{"compound": "PbTi2", "space_group": "Cmcm", "method": "PET-MAD-S 1.6 (machine-learned potential)", "remark": "doubtful: it relaxed to a cell whose proportions differ from the given one's by over 8%", "formation energy [eV atom⁻¹]": -0.13}
{"compound": "AgHf5", "space_group": "P4/mmm", "method": "HSE06", "formation energy [eV atom⁻¹]": 0.02}
{"compound": "Ba4ZnO5", "space_group": "I4", "method": "PBEsol", "formation energy [eV atom⁻¹]": -2.25}
{"compound": "As3GaIn2", "space_group": "Cmc21", "method": "r²SCAN", "formation energy [eV atom⁻¹]": -0.39}
{"compound": "Sc2ZrZn", "space_group": "P4/mmm", "method": "PET-OMat-S (machine-learned potential)", "formation energy [eV atom⁻¹]": -0.19}
{"compound": "Ga4PSb3", "space_group": "P-4m2", "method": "r2SCAN+D3(BJ)-ATM", "formation energy [eV atom⁻¹]": -0.24}
{"compound": "scandium(III) selenide", "space_group": "C2/c", "method": "PET-MAD-S 1.6 (machine-learned potential)", "formation energy [eV atom⁻¹]": -1.94}
{"compound": "Sc2AlO", "space_group": "P63/mmc", "method": "optB86b-vdW", "formation energy [eV atom⁻¹]": -1.80}
{"compound": "CaGaP", "space_group": "P4/nmm", "method": "MS-B86bl", "formation energy [eV atom⁻¹]": -0.70}
{"compound": "AlAsGa3Sb3", "space_group": "Cm", "method": "MS2", "remark": "doubtful: it includes the strain energy of another functional's geometry", "formation energy [eV atom⁻¹]": -0.19}
{"compound": "Au2Cu2Sn", "space_group": "I4mm", "method": "r2SCAN-L", "formation energy [eV atom⁻¹]": 0.05}
{"compound": "MgCuZn2", "space_group": "Cmmm", "method": "r²SCAN", "formation energy [eV atom⁻¹]": -0.04}
{"compound": "Br2FrKNaORb", "space_group": "Imm2", "method": "r²SCAN", "formation energy [eV atom⁻¹]": -1.68}
{"compound": "CdCl6IrRb", "space_group": "P312", "method": "HSE06", "formation energy [eV atom⁻¹]": -1.22}
{"compound": "Ag2Cs2HfS2Se2", "space_group": "C2", "method": "rev-vdW-DF2", "formation energy [eV atom⁻¹]": -1.12}
{"compound": "Au2Ni3AgIn2", "space_group": "C222", "method": "vdW-DF2", "formation energy [eV atom⁻¹]": 0.07}
{"compound": "Hf2ZrS2Se2Te2", "space_group": "C2/m", "method": "rev-vdW-DF2", "formation energy [eV atom⁻¹]": -1.32}
{"compound": "copper indium sulfide", "space_group": "R3m", "measured": "CuInS2 (I-42d): formation enthalpy -222 kJ/mol (give or take 0.034, from 902 to 1,110 K, by Knudsen-cell mass spectrometry)", "method": "PET-OMAD-S (machine-learned potential)", "formation energy [eV atom⁻¹]": -0.45}
{"compound": "CuPPtS2", "space_group": "Cmc21", "method": "PET-MAD-S 1.6 (machine-learned potential)", "formation energy [eV atom⁻¹]": -0.55}
{"compound": "Ti2VNi", "space_group": "P4/mmm", "method": "r2SCAN+rVV10", "formation energy [eV atom⁻¹]": -0.19}
{"compound": "Na4AuBr2Cl", "space_group": "P2/m", "method": "SevenNet-l3i5 (machine-learned potential)", "formation energy [eV atom⁻¹]": -1.31}
{"compound": "AlPtSr2", "space_group": "R3m", "method": "RPA@r2SCAN", "formation energy [eV atom⁻¹]": -0.64}
{"compound": "CuSiZn", "space_group": "F-43m", "method": "PBEsol", "formation energy [eV atom⁻¹]": 0.07}
{"compound": "CdInO4Sc", "space_group": "Imma", "method": "MACE-MPA-0+D3(BJ) (machine-learned potential)", "formation energy [eV atom⁻¹]": -2.33}
{"compound": "AlCaGaPo4", "space_group": "I222", "method": "PET-MAD-S 1.6+D3(BJ) (machine-learned potential)", "formation energy [eV atom⁻¹]": -0.59}
{"compound": "Rb2PdAuF6", "space_group": "Fm-3m", "method": "BLYP", "remark": "doubtful: it includes the strain energy of another functional's geometry", "formation energy [eV atom⁻¹]": -2.05}
{"compound": "AlNiZnZr", "space_group": "P-6m2", "method": "BLYP", "remark": "doubtful: it includes the strain energy of another functional's geometry", "formation energy [eV atom⁻¹]": -0.44}
{"compound": "AgCu7", "space_group": "Fm-3m", "method": "PBEsol", "formation energy [eV atom⁻¹]": 0.06}
{"compound": "La2Pt2IBr", "space_group": "C2/m", "method": "rVV10", "formation energy [eV atom⁻¹]": -1.56}
{"compound": "CuGaO6Sn2", "space_group": "R3", "method": "MACE-MPA-0 (machine-learned potential)", "formation energy [eV atom⁻¹]": -1.52}
{"compound": "gadolinium aluminate", "space_group": "R-3c", "measured": "GdAlO3 (perovskite, Pnma): formation enthalpy -1785 kJ/mol (298 K)", "method": "MACE-MPA-0 (machine-learned potential)", "formation energy [eV atom⁻¹]": -3.42}
{"compound": "Zn3AgCu2", "space_group": "P4/mmm", "method": "LDA", "remark": "doubtful: it includes the strain energy of another functional's geometry", "formation energy [eV atom⁻¹]": -0.08}